Simulation summary

| Crystal | Symmetry | Case | Method | Remark | Result | experimental value |
|---|---|---|---|---|---|---|
| RuNi(11-20) surface | R-3m | 6.6-Å-thick slab | WC | - | E<sub>surf</sub> 3.1 J m⁻² | - |
| Pd6Bi3SbSe4 | Cm | - | r2SCAN meta-GGA | doubtful: it includes the strain energy of another functional's geometry | mixing enthalpy with respect to C2/m Pd<sub>3</sub>Bi<sub>2</sub>Se<sub>2</sub> and C2/m Pd<sub>3</sub>Sb<sub>2</sub>Se<sub>2</sub> -8.523 meV atom⁻¹ | - |
| Ga2NAs | R3m | (11-20) surface, 3.6 Å film | PET-MAD-S 1.6 (machine-learned potential) | - | E<sub>surf</sub> 0.2 J m⁻² | - |
| PdMn<sub>3</sub>Te<sub>4</sub> | C2/m | substitutional Cd on the Mn site (next to 2 Mn and 6 Te), 1/12 substitution | DFT (PBE) | - | ΔE<sub>sub</sub> 0.2 eV | - |
| rock-salt lead monotelluride(001) surface | - | 12.9-Å-thick slab | r2SCAN meta-GGA | - | calculated electronic band gap 1.3 eV | bulk PbTe (rock salt, Fm-3m): band gap = 0.32 eV (300 K) |
| InAlB2Sb4 | Cm | - | DFT (PBEsol) | - | D(E) averaged from about 0.2 eV below to about 0.2 eV above E<sub>F</sub> 0.135 states/eV per atom | - |
| GeSn<sub>2</sub>S<sub>3</sub>Se<sub>3</sub> | Cm | nanosheet, 1L nanosheet | PBE0@PBE | doubtful | ionisation energy 6.7 eV | - |
| AlVLi<sub>2</sub>O<sub>4</sub>(100) surface | Pmmn | 10.1-Å-thick slab | r²SCAN+D3(BJ) | - | maximum local spin moment 1.454 μB | - |
| Ge<sub>3</sub>N<sub>4</sub> (trigermanium tetranitride) | I-43d | - | r2SCAN meta-GGA | - | calculated largest energy gap near the Fermi level 2.090 eV; calculated occupied-unoccupied gap 2.090 eV | - |
| PbMgSeTe(11-20) surface | R3m | 8.5-Å-thick slab | r2SCAN meta-GGA | - | E<sub>surf</sub> 0.3 J m⁻² | - |
| Al<sub>3</sub>P<sub>2</sub>As | Imm2 | substitutional S on the As site, x_S = 11.1% | r2SCAN meta-GGA | - | cell parameter a 3.901 angstrom; cell length b 11.71 angstrom; length of lattice vector c 5.538 angstrom; average distance from the impurity site to the 4 nearest atoms 2.456 angstrom; relative change in volume per atom -0.733 % | - |
| beta-zirconium monosilicide(001) surface | - | 5.7-Å-thick slab | MACE-MPA-0 (machine-learned potential) | - | E<sub>surf</sub> 1.9 J m⁻² | - |
| MgBe2As2 | P-3m1 | (11-20) surface, 3.8 Å film | r2SCAN meta-GGA | - | ⟨d<sub>NN</sub>⟩ 2.289 angstrom; height difference between the highest and lowest nuclei in the film 2.257 angstrom; minimum interatomic distance 2.214 angstrom | - |
| MoWSe<sub>4</sub> | - | substitutional P on the Se site (next to 2 Mo and 1 W) in a sheet, 1/24 substitution | DFT (PBE) | doubtful: it includes the strain energy of another functional's geometry | ΔE<sub>sub</sub> 1.4 eV | - |
| ZrHfCN | P3m1 | substitutional Mo on the Hf site, 1/9 substitution | r2SCAN meta-GGA | - | ΔE<sub>sub</sub> 2.3 eV | - |
| TaWS4 | Cm | sheet, 4 layers | vdW-DF-cx | - | work function Φ 6.1 eV | - |
| TiRuHfN<sub>3</sub>(010) surface | Imm2 | 6.2-Å-thick slab | rev-vdW-DF2 | - | work function Φ 3.6 eV | - |
| MgGeO3 | C2/m | (001) surface, 22.9 Å film | PBE0 | - | calculated min. direct gap 3.792 eV | bulk MgGeO3 (Pbca): optical gap = 5.68 eV (polycrystal, 295 K, diffuse reflectance) |
| 1T-FeCl2 | P-3m1 | sheet, 4 layers | rev-vdW-DF2 | - | ⟨d<sub>NN</sub>⟩ 2.450 angstrom; thickness t measured between outermost atomic centres 20.43 angstrom; average layer spacing d<sub>avg</sub> 5.867 angstrom | - |
| rhombohedral GeSe | R3m | sheet, 2 layers | HSE06@PBE | - | calculated electronic band gap 1.5 eV | GeSe (Pnma): band gap = 1.26 eV (nanostructure, 4 layers, diffuse reflectance) |
| AlNa<sub>3</sub>GeSe(010) surface | Ima2 | 6.9-Å-thick slab | DFT (PBEsol) | - | conduction band minimum below the vacuum level 2.1 eV | - |
| Zr<sub>2</sub>Hf<sub>3</sub>CN<sub>4</sub> | Cm | neutral Hf-site vacancy (site 2 of 3), simulation box of 30 atoms | DFT (PBEsol) | - | D(E) averaged from about 0.4 eV below to about 0.4 eV above E<sub>F</sub> 0.217 states/eV per atom | - |
| AlInP<sub>2</sub>(11-20) surface | P3m1 | 14.0-Å-thick slab | HSE06@PBE | - | ionisation energy 5.7 eV | - |
| Ge<sub>2</sub>NPO(010) surface | Cc | 9.3-Å-thick slab | DFT (PBEsol) | - | conduction band minimum below the vacuum level 4.5 eV | - |